1. AsTe2 (C2/m), Br substituting for Te (3-fold site), 1 in 24: LDA energy of substitution -0.9 eV
2. ordered CdS0.6Te0.4 (#8), As substitutional on S (As_S) (site 2 of 3), 1 in 9: HSE06 (remark: doubtful) calculated widest DOS gap near the Fermi level E_F 1.006 eV, largest single-site spin moment (m_max) 0.083 μ_B [lab value: CdS0.6Te0.4 (alloy): optical gap 1.54 eV (film, direct allowed transition, Tauc plot)]
3. AuCuGe2Sr (100) surface (#119), 4.3 Å film: HSEsol E_vac − E_F 3.7 eV
4. Au2BaInSn (100) surface (#119), 4.6 Å film: PET-OMat-S (machine-learned potential) surface energy 0.5 J/m2
5. Heusler Co2GeMn, Sb substitutional on Co (Sb_Co), 1 in 16: r2SCAN+rVV10 average DOS within approximately ±0.4 eV of the Fermi level 0.353 states/eV per atom, spin polarisation of the electronic states near the Fermi level 38.14 %, total magnetic moment per cell 42.41 μ_B, largest single-site spin moment (m_max) 3.386 μ_B
6. Pt5Sn (100) surface (#65), 10.0 Å film: r²SCAN surface energy 1.6 J/m2
7. Al4CuMo (#123), Cr substitutional on Mo (Cr_Mo), 1 in 4: r²SCAN (remark: doubtful) total magnetic moment per cell 1.562 μ_B
8. LaAu6Si2 (P4/mmm), neutral La interstitial, 36-atom cell: GGA-PBEsol average DOS within approximately ±0.4 eV of the Fermi level 0.343 states/eV per atom
9. Nb4RhTa3 (110) surface (#123), 6.9 Å film: r²SCAN E_vac − E_F 4.5 eV
10. Li4S3OH4 (Pm): HSE06 average nearest-neighbor distance for oxygen atoms 0.968 Å, average nearest-neighbor distance for sulfur atoms 1.337 Å
11. AlCu4 (#198), Hg substitutional on Al (Hg_Al), 1 in 8: r2SCAN+SOC average DOS within approximately ±0.4 eV of the Fermi level 0.292 states/eV per atom
12. Cl4Cs2I2Te (101) surface (#139), 18.8 Å film: GGA-PBEsol calculated band gap 1.8 eV
13. CuMg3Y3Zn2 (10-10) surface (#189), 19.2 Å film: r2SCAN-L (remark: doubtful: it includes the strain energy of another functional's geometry) surface energy 1.2 J/m2
14. AgMo6Se8 Chevrel phase, neutral Ag antisite on the Se site (Ag_Se) (next to 1 Ag and 3 Mo), 30-atom cell: r²SCAN average DOS within approximately ±0.4 eV of the Fermi level 0.552 states/eV per atom
15. AlVO4 (aluminium orthovanadate) (#13), Ge substitutional on Al (Ge_Al), 1 in 4: r2SCAN+D3(BJ)-ATM total magnetic moment per cell 1 μ_B, largest single-site spin moment (m_max) 0.697 μ_B
16. AuLaO (101) surface (#129), 10.6 Å film: GGA-PBEsol ionization potential (IP) 4.0 eV
17. AsCaNi2Si (100) surface (#107), 4.0 Å film: GGA-PBEsol surface energy 1.3 J/m2
18. Al2As3GaIn3Sb3 (#157): evGW@r2SCAN calculated band gap 0.6 eV
19. θ-tantalum(III) nitride: HSE06 V/N 11 Å³/atom [lab value: volume 10.78 Å³/atom (diffraction)]
20. beta-B3Si, S substitutional on Si (S_Si) (site 2 of 2), 1 in 8: HSE06 calculated widest DOS gap near the Fermi level E_F 1.268 eV, calculated highest occupied to lowest unoccupied eigenvalue gap 1.268 eV [lab value: undoped B3Si (Imma): band gap 2.0 eV (diffuse reflectance)]
21. CuMnRbTe2 (#22): HSEsol largest single-site spin moment (m_max) 4.443 μ_B
22. ordered Ba0.25Ca0.75Se (110) surface (#123), 15.3 Å film: r²SCAN ionization potential (IP) 4.5 eV
23. famatinite-type Cu3SbSe4, Sn substitutional on Cu (Sn_Cu) (site 2 of 2), 1 in 12: GGA-PBEsol energy of substitution 0.6 eV
24. C2NbSi (100) surface (#31), 9.5 Å film: HSE06 average DOS within approximately ±0.2 eV of the Fermi level 0.183 states/eV per atom
25. Sc6SbSe5 (C2/m): HSE06 calculated band gap 0.0 eV
26. NbPtSi (001) surface (#62), 7.4 Å film: LDA E_vac − E_F 4.5 eV
27. MnIr3 (Pm-3m), (111) surface, 8.7 Å film: LDA net magnetic moment μ 0.5 Bohr magnetons per atom
28. Sc2InAl2N5 (I4mm), Zr substituting for Sc (site 2 of 2), 1 in 10: HLE17 (remark: doubtful) total magnetic moment per cell 0.333 μ_B, largest single-site spin moment (m_max) 0.063 μ_B
29. Sc2VAsO8 (I-4m2): mBEEF directional harmonic mean hole mass ⟨1/m_h*⟩⁻¹ 4.096 m0
30. RuPd7 (Fm-3m), Mo substituting for Ru, 1 in 4: r²SCAN (remark: doubtful) average DOS within approximately ±0.4 eV of the Fermi level 1.494 states/eV per atom
31. BiFO3S (110) surface (#11), 7.6 Å film: GGA-PBEsol mean nearest-neighbour distance 1.714 Å, film thickness (nucleus to nucleus) 7.715 Å, shortest nearest-neighbor distance 1.513 Å
32. NbSnS2Se2 (P-3m1), V substituting for Sn, 1 in 4: optB88-vdW average DOS within approximately ±0.4 eV of the Fermi level 0.465 states/eV per atom, largest single-site spin moment (m_max) 1.486 μ_B